Crystal; Symmetry; Functional; Bulk modulus [GPa]; expt.
rhombohedral ordered Ga0.5Al15.5Sb19; R3; r2SCAN+rVV10; 50; -
trigonal Ti2Nb4Cd4Al2C3; P-3m1; r2SCAN+rVV10; 135; -
BaV2O6; Pbcn; r2SCAN meta-GGA; 38; BaV2O6 (C222): bulk modulus = 50 GPa (powder X-ray diffraction in a diamond anvil cell below 4 GPa)
monoclinic NiRhBi4; P21/c; r2SCAN+rVV10; 92; -
tetragonal CaN4; I41/amd; DFT (PBEsol); 28; -
tetragonal Na2Ni2Rh2AlSi3; P4mm; r2SCAN+rVV10; 74; -
orthorhombic Rb17Na6InAl8F48; Immm; r2SCAN meta-GGA; 47; -
monoclinic CsCu3Co4Ge2O12; C2/m; r2SCAN+U; 95; -
K2AuBi; Cmcm; r2SCAN meta-GGA; 17; -
tetragonal CuCr2O4; I41/amd; r2SCAN+U; 188; bulk modulus = 152 GPa (powder, 300 K, diamond-cell X-ray diffraction in helium)
monoclinic TiO2; C2/m; DFT (PBEsol); 190; TiO2 (rutile, P42/mnm): bulk modulus = 211.5 GPa (adiabatic)
cubic K2BiNbO6; P23; r2SCAN meta-GGA; 75; -
Ac2AgS; Cmcm; r2SCAN+rVV10; 60; -
hexagonal CsTa8Si8N20; P-6m2; r2SCAN+rVV10; 112; -
Y10Hf13N24; P-3m1; r2SCAN meta-GGA; 222; -
Sr3PtBi2; Pnma; r2SCAN+rVV10; 39; -